Simulation summary

Task: estimate the DFT (PBEsol) result for Ag1 Cu1 F2 Pb2 S2 (P-4m2, No. 115).
Answer: volume per atom 17.5 Å³/atom

Q: What does DFT-LDA give for CN6O (Pnma) (+2.25% biaxial strain in the (001) plane, other dimensions held) (remark: doubtful)?
A: The directional harmonic mean hole mass ⟨1/mh*⟩⁻¹ is 3.422 m₀.

Q: What does WC give for Co1 Fe1 Sn1 (P3m1, No. 156)?
A: The net magnetic moment μ is 1.02 μ_B/atom.
Experiment gives Co1 Fe1 Sn1 (P63/mmc) a saturation moment per atom of 0.98 μB (polycrystal, 5 K, SQUID magnetometry).

Q: What does r2SCAN meta-GGA give for K2BaPtO4 (I-4m2)?
A: The volume per atom is 17.4 Å³/atom.

Q: What does MEAM (force field) give for A15 V3Pd (uniaxially strained by +1.5% along [111])?
A: The volume per atom is 14.4 Å³/atom.
Experiment gives unstrained V3Pd (Pm-3n) a volume of 13.96 Å³/atom (diffraction).

Task: estimate the LAK result for C2 In2 Nb1 Zr3 (P3m1, No. 156) (remark: doubtful: it includes the strain energy of another functional's geometry).
Answer: E_form -0.70 eV atom⁻¹

Task: estimate the r2SCAN+D3(BJ) result for C6H14Cl4CoSb2 (P21/c, No. 14).
Answer: ρ_calc 2.553 g/cc, average nearest-neighbour interatomic distance 1.391 Å, cell parameter a 10.03 Å, lattice parameter b 7.160 Å, unit cell dimension c 19.27 Å and ∠(a, c) of the conventional cell 94.23 deg

Task: estimate the BEEF-vdW result for Cd1 Fe2 Ti1 (P4/mmm, No. 123) (remark: doubtful).
Answer: orbital moment m_orb of the most strongly magnetic element 0.071 Bohr magnetons

Q: What does vdW-DF-C09 give for ordered NaMgAs0.5P0.5 (P-4m2, No. 115) (with the lattice vectors of Na2Cd2AsP)?
A: The directional harmonic mean hole mass ⟨1/mh*⟩⁻¹ is 0.284 m₀.

Task: estimate the DFT (PBEsol) result for orthorhombic-I ZrO2 (Pbca).
Answer: directional harmonic mean hole mass ⟨1/mh*⟩⁻¹ 1.944 m₀

Task: estimate the SevenNet-0 (machine-learned potential) result for As1 Lu1 Sb1 (P4/nmm, No. 129) (remark: without LO-TO splitting).
Answer: top zone-centre optical mode 139 cm-1

Q: What does rev-vdW-DF2 give for ordered Hg0.5Zn0.5S0.875Se0.125 (P3m1, No. 156)?
A: The E_form is -0.48 eV atom⁻¹.